Computed values

## Ge2As2Te5 (P-3m1), at 1 GPa
LDA results
average volume per atom: 25.9 Å^3/atom

## MgCdZnO3 (Imm2), -3% uniaxial strain along [100]
GGA-PBE results
average volume per atom: 13.6 Å^3/atom

## Pd5Co2Pt (Pm, no. 6)
r²SCAN results
magnetic moment per atom: 0.75 μB per atom

## Mo3Fe3Ge2 (Pmmm), -4.5% uniaxial strain along [100]
rSCAN results
magnetic moment per atom: 0.91 μB per atom

## ordered Si0.5Sn0.5 (R3m, no. 160)
PET-MAD-S 1.6 (machine-learned potential) results
average volume per atom: 27.4 Å^3/atom

## Al2PCl (Pmn21, no. 31)
r²SCAN results
remark: doubtful: it includes the strain energy of another functional's geometry
ΔEf: -0.71 eV per atom

## tetragonal RuSrO3 (I4/mcm, no. 140)
LAK results
magnetic moment per atom: 0.40 μB per atom
measured: RuSrO3 (Pnma): net moment = 0.324 μB/atom (roughly, extrapolated to 0 K, by SQUID magnetometry, on a single crystal)

## ordered BeI1.25Br0.75 (P1, no. 1)
PBE+D3(BJ) results
average volume per atom: 31.1 Å^3/atom

## IrRu3 (Pmm2, no. 25), -0.75% (010) biaxial strain
r²SCAN results
average volume per atom: 13.6 Å^3/atom

## NiIr2Sr3O9 (P63/mmc, no. 194)
PBE+U results
unit cell dimension a: 5.646 Å
c lattice constant: 14.15 Å

## monoclinic ZrO2 (P21/c, no. 14), (001)-plane biaxial strain: +2.25%, cell clamped out of plane
LDA results
harmonic mean of the directional hole effective masses: 2.208 m_e
energy relative to the unstrained structure: 18.86 meV per atom
average in-plane stress (tensile positive): 11.23 GPa

## Cd3Zn3STe5 (Cm), -1.5% biaxial strain in the (001) plane, other dimensions held
GLLB-SC results
effective mass of electrons: 0.12 m_e

## SnSc2BaO6 (R32, no. 155)
GGA-PBE results
ΔEf: -2.64 eV per atom

## MnIr2Sr3O9 (P63mc, no. 186)
r²SCAN results
largest atomic spin magnetic moment: 3.830 μ_B

## TiCrCSi (R3m), at 6 GPa
r²SCAN results
average volume per atom: 11.5 Å^3/atom

## MgSiO3 ilmenite, ε_[0001] = -1%, uniaxial
r2SCAN+rVV10 results
lowest q = 0 optical phonon frequency ν_opt (minus sign if imaginary): 300.0 cm^-1

## ReMoW2S8 (P-6m2, no. 187), -1% (0001) biaxial strain
PBE+D3(BJ) results
DOS near EF (about ±0.4 eV): 0.242 states/eV per atom
energy relative to the unstrained structure: 2.245 meV per atom
average in-plane stress (tensile positive): -2.128 GPa

## HgTe (P3221, no. 154), +2.25% (0001) biaxial strain
PBE+D3 results
remark: without LO-TO splitting
highest Γ-point phonon frequency: 174 cm^-1
measured: HgTe (zinc blende, F-43m): highest zone-centre phonon = 116 cm⁻¹ (film, 1.5 K, resonant Raman scattering)

## ordered W0.75Mo0.25Se2 (P-6m2, no. 187)
GFN1-xTB (tight binding) results
average volume per atom: 19.0 Å^3/atom

## ordered In0.5Al0.5Y2N3 (P3m1, no. 156)
PET-OMat-S (machine-learned potential) results
elastic constant C44: 48.65 GPa
νH: 0.359
longitudinal sound velocity vl (polycrystalline): 5.904 km/s
polycrystalline transverse sound velocity: 2.766 km/s
θD^el: 363.1 K

## ZrSiO4 (P4/mmm, no. 123)
PBE+D3(BJ)-ATM results
remark: doubtful
DOS near EF (about ±0.2 eV): 0.027 states/eV per atom

## Li3SeS2 (P4/mmm, no. 123), under 20 GPa
r²SCAN results
DOS near EF (about ±0.2 eV): 0.217 states/eV per atom

## Ga3P2As (P3m1)
LDA results
ΔEf: -0.38 eV per atom

## ZnHF (F-43m, no. 216)
GGA-PBEsol results
calculated band gap: 1.91 eV

## AuCu3-type ScIn3 (Pm-3m), +2% biaxial strain in the (001) plane
LDA results
DOS near EF (about ±0.2 eV): 0.484 states/eV per atom
⟨vF⟩: 5.904 10⁵ m/s
energy relative to the unstrained structure: 6.996 meV per atom
average in-plane stress (tensile positive): 2.490 GPa

## TmAu (Pm-3m), on the lattice of TmHg
GGA-PBE results
magnetic moment per atom: 0.65 μB per atom

## ordered Mg0.2Cd0.2Zn0.6Se (R3m, no. 160)
PET-OMat-S (machine-learned potential) results
B0: 50 GPa

## Sb2Te3 (R-3m), -1% biaxial strain in the (0001) plane
PBE+D3(BJ) results
unit cell dimension a: 4.231 Å
c lattice constant: 30.13 Å
crystal density: 6.677 g/cm³
average nearest-neighbour interatomic distance: 3.025 Å
shortest bond length from Te to its first coordination sphere: 2.996 Å
maximum first-shell Te–neighbour separation r_max: 3.142 Å
measured: unstrained Sb2Te3 (rhombohedral, R-3m): density = 6.5 g/cm³; unstrained Sb2Te3 (trigonal, R-3m): a = 4.252 Å

## AsSbSTe2 (R3m, no. 160), under 4 GPa
LDA results
lowest q = 0 optical phonon frequency ν_opt (minus sign if imaginary): 64.61 cm^-1

## WSbCl (P-6m2), at 1 GPa
r2SCAN+rVV10 results
DOS near EF (about ±0.2 eV): 0.589 states/eV per atom

## NbTaCN (Pmm2, no. 25), cell parameters taken from TaWCN
GGA-PBEsol results
DOS near EF (about ±0.2 eV): 0.479 states/eV per atom
⟨vF⟩: 4.095 10⁵ m/s

## SnZrPb2O6 (R3m, no. 160)
GGA-PBEsol results
effective mass of electrons: 0.35 m_e